| Crystal | Space group | Case | Method | Remark | Result | lab value |
|---|---|---|---|---|---|---|
| Mg2Ni3Ga(10-17) | R-3m | no spin | r²SCAN | - | work function 3.90 eV | - |
| KNa2AuO2(010) | Pnnm | - | r²SCAN | - | surface energy 0.54 J/m² | - |
| Ra2Ga2Se5 | Pbca | - | HSE06 | - | calculated least direct gap 2.56 eV | - |
| Zr24AsO47 | P1 | - | PBEsol | - | formation energy -3.41 eV per atom | - |
| InTa6Si6N15 | P-62m | - | r²SCAN | the magnetic order is undecided | magnetic moment 0.04 μB per atom | - |
| SrNb6O16 | Cm | - | HSE06 | - | calculated band gap 3.61 eV | - |
| CsPt50 | I4/m | neutral Pt vacancy | PBEsol | - | energy of a vacancy of the most electronegative element -0.74 eV; change of the net moment by a vacancy 0.00 μB | - |
| Cu3Tl2S2 | I213 | - | r²SCAN+rVV10 | - | magnetic moment 0.00 μB per atom | - |
| half-Heusler ScNiSb | - | - | HSE06 | - | calculated band gap 0.40 eV | band gap = 0.38 eV (Arrhenius fit of resistivity) |
| MnAuBi3 | P21/m | - | r²SCAN | - | density 10.69 g/cm³; energy above competing phases 228 meV/atom; cohesive energy 2.61 eV/atom; states at Fermi level 0.49 per eV per atom | - |
| ThN2 | C2/m | - | r²SCAN | - | calculated band gap 0.34 eV | - |
| Hf5Ir2Cu3AlSn4 | Imm2 | - | r²SCAN | - | bulk modulus 131 GPa | - |
| Cs4Na3CaSbTe3 | C2/m | - | HSE06+D3 | - | calculated least direct gap 2.32 eV; calculated band gap with spin-orbit coupling 2.19 eV; density 4.17 g/cm³; energy above competing phases 15 meV/atom | - |
| CoSbO4 | P-421m | - | r²SCAN+U | - | formation energy -1.42 eV per atom | - |
| WMoO6 | P21 | - | r²SCAN+rVV10 | - | density 6.15 g/cm³; energy above competing phases 0 meV/atom; cohesive energy 6.15 eV/atom | - |
| NiCu2Sn3(21-30) | P63/mmc | slab: large | RPBE | relaxed again to a volume 12% larger than its try's | adsorption energy of H by RPBE -0.16 eV; adsorption energy of S by RPBE -0.82 eV; adsorption energy of H less that of S by RPBE 0.67 eV | - |